Calculated properties

According to DFT-r2SCAN, VNbMoP3 (R3, rhombohedral) has a density of states within about 0.2 eV of the Fermi level of 0.490 states/eV per atom.
According to DFT-HSE06, ordered CdI1.5Cl1.5 (C2, monoclinic) has a calculated band gap of 3.4 eV.
At the DFT-HSE06 level, ordered BaMg1.5Zn0.5 (R-3m, rhombohedral) (remark: without LO-TO splitting) shows a highest zone-center phonon frequency of 210 cm-1.
According to r²SCAN+SOC, InAlB2SbP3 (Pmm2, orthorhombic) has a volume of 19 Å³/atom.
According to PET-MAD-S 1.6 (machine-learned potential), Ca2AsF (Pmmn, orthorhombic) has a bulk modulus of 53 GPa.
According to DFT-r2SCAN, TiCuIn (P6_3/mmc, hexagonal) has a lowest optical phonon at the zone centre (negative if imaginary) of 78.74 cm⁻¹.
According to DFT-HSE06, MgRuPb2O6 (C2/m, monoclinic) (remark: doubtful) has a volume of 12 Å³/atom.
At the vdW-DF3-opt1 level, Xe (P63/mmc) (at 1.5 GPa) shows a volume of 46 Å³/atom.
According to DFT-r2SCAN, L12 Pt3Ag (Pm-3m, cubic) (+0.8% uniaxial deformation along [001]) has a density of 18.39 g/cm³, a mean distance to the nearest neighbour of 2.797 Å, a shortest distance from Ag to its first shell of neighbours of 2.797 Å, a longest distance from Ag to its first shell of neighbours of 2.813 Å and a mean transverse strain of -0.326 %.
According to r²SCAN+D3(BJ), Ag3NbSeTe3 (R3m, rhombohedral) has a calculated band gap of 0.4 eV.
At the HSE06+BSE level, wolframite-type GaTaO4 (P2/c) (+1% uniaxial strain along [100], other dimensions held) (remark: doubtful: the k-points may have missed a band edge, or a crossing of bands) shows a binding energy of the lowest direct exciton of 0.563 eV.
At the DFT-PBEsol level, zircon-type LuVO4 (I41/amd) (+2.4% uniaxial strain along [001]) shows a calculated smallest direct gap of 2.855 eV. In the lab, unstrained LuVO4 (I41/amd) shows a band gap of 3.79 eV (normal-incidence reflectance maximum).
According to SevenNet-0+D3(BJ) (machine-learned potential), Ba4BiSbO8 (Cmmm, orthorhombic) (remark: without LO-TO splitting) has a highest zone-center phonon frequency of 673 cm-1.
According to DFT-PBEsol, Ag4CuAu3Sb4 (I-42m, tetragonal) has a lattice constant a of 6.091 Å, a lattice constant c of 12.98 Å, a density of 10.85 g/cm³ and a mean distance to the nearest neighbour of 2.791 Å.
According to DFT-PBEsol, Sc2GaAlN4 (P4/mmm) has a mean electron effective mass of 0.30 m_e.
At the DFT-HSE06 level, LuNi2Si2 (I4/mmm, tetragonal) (+1% uniaxial deformation along [100]) shows a volume of 14 Å³/atom.